{"compound": "Sn2Si6C7Ge", "space_group": "P3m1", "method": "MACE-MPA-0 (machine-learned potential)", "bulk modulus B [GPa]": 149}
{"compound": "TiMoAl6", "space_group": "C2/m", "method": "PBE", "bulk modulus B [GPa]": 123}
{"compound": "ordered CdTe0.25Se0.5S0.25", "space_group": "P-42m", "method": "Stillinger-Weber (force field)", "bulk modulus B [GPa]": 52}
{"compound": "ordered Zn0.5Hg0.5S0.5Te0.375Se0.125", "space_group": "P3m1", "method": "MACE-MPA-0 (machine-learned potential)", "bulk modulus B [GPa]": 46}
{"compound": "ordered Sn0.5Si0.5O2", "space_group": "Cmmm", "method": "PBE", "bulk modulus B [GPa]": 222}
{"compound": "ordered Al0.5Ga0.5Cl3", "space_group": "C2", "method": "PBE+D3(BJ)", "bulk modulus B [GPa]": 21}
{"compound": "Tl2FeGeTe4", "space_group": "I-42m", "method": "SevenNet-l3i5 (machine-learned potential)", "bulk modulus B [GPa]": 20}
{"compound": "Ni2GaBi", "space_group": "Pmn2_1", "method": "MACE-MPA-0 (machine-learned potential)", "bulk modulus B [GPa]": 87}
{"compound": "ordered Hg0.6Cd0.4Se0.2Te0.8", "space_group": "Cm", "method": "PET-OMat-S (machine-learned potential)", "bulk modulus B [GPa]": 34}
{"compound": "ordered LiTa0.25Nb0.75O3", "space_group": "R3", "method": "MACE-MPA-0 (machine-learned potential)", "bulk modulus B [GPa]": 100}
{"compound": "corundum-type In2O3", "space_group": "R-3c", "method": "LDA", "bulk modulus B [GPa]": 175, "observed": "bulk modulus 176 GPa (powder, room-temperature X-ray diffraction in a diamond anvil cell)"}
{"compound": "ordered InP0.5As0.25Sb0.25", "space_group": "R3m", "method": "SevenNet-0 (machine-learned potential)", "bulk modulus B [GPa]": 42}
{"compound": "SnGeSi6O16", "space_group": "Immm", "method": "SevenNet-l3i5 (machine-learned potential)", "bulk modulus B [GPa]": 253}
{"compound": "ordered Na0.5Li0.5TaO3", "space_group": "R3", "method": "MACE-MPA-0 (machine-learned potential)", "bulk modulus B [GPa]": 103}
{"compound": "CuInTe2", "space_group": "I-42d", "method": "PBE+D3(BJ)", "bulk modulus B [GPa]": 50, "observed": "bulk modulus 36 GPa (chalcopyrite)"}
{"compound": "La3YO6", "space_group": "Pm", "method": "PBEsol", "bulk modulus B [GPa]": 124}
{"compound": "SnSi2Ge2", "space_group": "Cm", "method": "MACE-MPA-0 (machine-learned potential)", "bulk modulus B [GPa]": 67}
{"compound": "Zr2TaSi9C12", "space_group": "P31m", "method": "SevenNet-l3i5 (machine-learned potential)", "bulk modulus B [GPa]": 187}
{"compound": "NiPd3", "space_group": "Pm-3m", "method": "PBEsol", "bulk modulus B [GPa]": 204}
{"compound": "sphalerite-type CdTe", "method": "PBE+D4", "bulk modulus B [GPa]": 40, "observed": "bulk modulus 42.1 GPa"}
{"compound": "ordered In0.5AlGa0.5O3", "space_group": "Cm", "method": "MACE-MPA-0 (machine-learned potential)", "bulk modulus B [GPa]": 152}
{"compound": "ordered Mg0.25Cd0.25Hg0.25Zn0.25Te", "space_group": "I-4", "method": "LDA", "bulk modulus B [GPa]": 47}
{"compound": "SrCa3Al6O13", "space_group": "R3m", "method": "SevenNet-l3i5 (machine-learned potential)", "bulk modulus B [GPa]": 88}
{"compound": "Hg3Zn3Se3Te2S", "space_group": "P31m", "method": "PBE+D3(BJ)", "bulk modulus B [GPa]": 56}